{"formula": "CdPb3S3Se", "sg": "R3m, #160", "xc": "PET-MAD-S 1.6 (machine-learned potential)", "remark": "without LO-TO splitting", "highest zone-center phonon frequency [cm-1]": 243}
{"formula": "Cu3AsS4", "sg": "P-43m, #215", "case": "under biaxial strain of +2% in the (111) plane", "xc": "DFT-PBEsol", "lowest optical phonon at the zone centre (negative if imaginary) [cm⁻¹]": 79.25}
{"formula": "CoCuAl2", "sg": "P4/mmm, #123", "case": "at the lattice parameters of TiCuAl2", "xc": "LDA+SOC", "net magnetic moment [μB/atom]": 0.0}
{"formula": "perovskite MgGeO3", "xc": "DFT-PBEsol", "bulk modulus [GPa]": 200, "measured": "bulk modulus 229 GPa (perovskite)"}
{"formula": "MgRuPb2O6", "sg": "C2/m", "xc": "DFT-HSE06", "remark": "doubtful", "formation energy [eV/atom]": -1.3}
{"formula": "Cu2In2S3Te", "sg": "C2, #5", "case": "+1.2% shear deformation between [100] and [010]", "xc": "mBJ", "calculated smallest direct gap [eV]": 0.632}
{"formula": "Sr2Ca2P2S", "sg": "I4/mmm, #139", "xc": "DFT (LDA)", "lowest optical phonon at the zone centre (negative if imaginary) [cm⁻¹]": -65.89}
{"formula": "Mo2Ru3Ni", "sg": "P-6m2, #187", "case": "+6.75% shear deformation between [11-20] and [1-100]", "xc": "SevenNet-l3i5 (machine-learned potential)", "remark": "without LO-TO splitting", "highest zone-center phonon frequency [cm-1]": 240}
{"formula": "SrInCuS3", "sg": "Cmcm, #63", "xc": "DFT (LDA)", "volume [Å³/atom]": 19}
{"formula": "YSc3Al4Pb4", "sg": "Cm, #8", "case": "at the lattice parameters of YSc3Al4Ge4", "xc": "DFT-r2SCAN", "remark": "without LO-TO splitting", "highest zone-center phonon frequency [cm-1]": 366}
{"formula": "zinc-blende InP", "sg": "F-43m", "case": "+3.6% shear strain between [001] and [110]", "xc": "HSEsol", "remark": "without LO-TO splitting", "highest zone-center phonon frequency [cm-1]": 312, "measured": "unstrained InP (zincblende, F-43m): highest zone-centre phonon 308.2 cm⁻¹ (4.2 K, quoted from earlier work)"}
{"formula": "PdRhIn2", "sg": "P4/mmm, #123", "xc": "DFT (LDA)", "density of states within about 0.2 eV of the Fermi level [states/eV per atom]": 0.458, "mean Fermi velocity [10⁵ m/s]": 5.638}
{"formula": "Na2CaCl4", "sg": "C2/m", "xc": "DFT-HSE06", "remark": "without LO-TO splitting", "highest zone-center phonon frequency [cm-1]": 258}
{"formula": "Mg2Ru3In", "sg": "Cmmm, #65", "xc": "BEEF-vdW", "density of states within about 0.2 eV of the Fermi level [states/eV per atom]": 1.493}
{"formula": "K2HfTeO6", "sg": "Fm-3m, #225", "case": "+1.2% [001] uniaxial strain", "xc": "DFT-PBEsol", "volume [Å³/atom]": 13}
{"formula": "Cd2Ge", "sg": "Fm-3m, #225", "xc": "DFT (LDA)", "remark": "without LO-TO splitting", "highest zone-center phonon frequency [cm-1]": 135}